Benchmark for Os2Si3 (Pbcn)

Volume: calculated: revPBE+D3 13.68 Å³/atom; BEEF-vdW 14.23 Å³/atom; r2SCAN+D4 13.91 Å³/atom; OFR2 13.98 Å³/atom; hybrid DFT (HSE06) 13.81 Å³/atom; optB86b-vdW 14.16 Å³/atom; DFT (r2SCAN) 14.02 Å³/atom; revPBE 14.37 Å³/atom; AM05 13.81 Å³/atom; PBE0 13.84 Å³/atom; vdW-DF3-opt2 14.14 Å³/atom; DFT-PBE 14.25 Å³/atom; DFT-PBEsol 13.92 Å³/atom; DFT (LDA) 13.7 Å³/atom | measured: 13.74 Å³/atom (diffraction)
Density: calculated: DFT-PBEsol 11.06 g/cm³; DFT (r2SCAN) 11.01 g/cm³ | measured: 11.15 g/cm³ (orthorhombic, X-ray density)
Band gap: calculated: PBE+D3 0.85 eV; DFT-PBE 0.84 eV; OFR2 0.83 eV; vdW-DF2 0.80 eV; revPBE 0.85 eV; hybrid DFT (HSE06) 1.43 eV; DFT (r2SCAN) 0.95 eV; rVV10 0.83 eV; optB88-vdW 0.81 eV; LAK 1.00 eV; DFT-PBEsol 0.83 eV; DFT (LDA) 0.81 eV; r2SCAN+rVV10 0.95 eV; PBE0 2.13 eV | measured: 2.3 eV (Ru2Si3 type, orthorhombic, 300 K, direct)